{"formula": "tetragonal Br2Cs2ORb2", "sg": "I4/mmm, #139", "case": "Cl_O defect, 1 in 5", "xc": "r²SCAN", "lattice constant a [angstrom]": 5.631, "c [angstrom]": 18.19, "average distance from the impurity site to the 6 nearest atoms [angstrom]": 3.160, "volume change per atom [%]": 5.470}
{"formula": "orthorhombic Be2CdSe3", "sg": "Fdd2, #43", "xc": "r²SCAN", "directionally averaged hole effective mass (harmonic mean) [m0]": 0.468}
{"formula": "Hf3Fe2In", "sg": "P4/mmm", "case": "(101) surface, 11.7 Å film", "xc": "mBEEF", "remark": "doubtful: it includes the strain energy of another functional's geometry", "surface energy per unit area [J m-2]": 2.00}
{"formula": "monoclinic Cs2Se4SrZn2(010) slab", "sg": "C2/m, #12", "case": "8.4 Å film", "xc": "r²SCAN", "surface energy per unit area [J m-2]": 0.45}
{"formula": "tetragonal AuCaZn3(100) slab", "sg": "I4mm, #107", "case": "6.1 Å film", "xc": "r²SCAN", "work function [eV]": 3.50}
{"formula": "WInO4", "sg": "Pmmm", "xc": "r²SCAN", "density of states within about 0.4 eV of the Fermi energy [states/eV per atom]": 0.280}
{"formula": "rhombohedral Al3InSb4(11-20) slab", "sg": "R3m, #160", "case": "11.1 Å film", "xc": "LDA", "remark": "doubtful: it includes the strain energy of another functional's geometry", "surface energy per unit area [J m-2]": 0.66}
{"formula": "Ti3WCo2", "sg": "P4/mmm", "xc": "GGA-PBEsol", "bulk modulus [GPa]": 195}
{"formula": "trigonal Br6InSnY", "sg": "P312, #149", "xc": "DSH", "calculated largest gap near EF [eV]": 4.582, "calculated highest occupied to lowest unoccupied eigenvalue gap [eV]": 4.582}
{"formula": "YSc2Ir3", "sg": "P4/mmm", "case": "(110) surface, 6.8 Å film", "xc": "GGA-PBEsol", "remark": "doubtful", "density of states within about 0.2 eV of the Fermi energy [states/eV per atom]": 0.632}
{"formula": "orthorhombic AgAlO2", "sg": "Pna2_1, #33", "case": "Rh_Ag defect, 1 in 8", "measured": "AgAlO2 (Pna21): optical gap 2.8 eV (give or take 0.1, at an unstated temperature, by diffuse reflectance, on a powder)", "xc": "HSE", "remark": "doubtful", "calculated largest gap near EF [eV]": 1.007}
{"formula": "HfTi2Zn3", "sg": "P4/mmm", "case": "neutral Zn vacancy (next to 8 Ti and 6 Zn), 24-atom cell, from the pure elements", "xc": "GGA-PBEsol", "E_form [eV]": 1.97}
{"formula": "Ca5VO6", "sg": "C2/m", "case": "neutral Ca vacancy (site 1 of 3), 36-atom cell, from the pure elements", "xc": "HSE", "remark": "not the ground state; doubtful: it includes the strain energy of another functional's geometry", "E_form [eV]": 3.36}
{"formula": "BaGe2", "sg": "P4332", "xc": "PET-OMAD-S (machine-learned potential)", "ΔEf [eV per atom]": -0.54}
{"formula": "TaNbC2", "sg": "P-1", "case": "neutral H interstitial, 32-atom cell, from the pure elements", "xc": "PET-MAD-S 1.6 (machine-learned potential)", "E_form [eV]": 1.67}
{"formula": "Cu4Ni2Y", "case": "(101) thin film, about 8 Å thick (on the ordered crystal's own axes), with Au for the outermost Cu", "xc": "HSE03", "density of states within about 0.2 eV of the Fermi energy [states/eV per atom]": 0.407}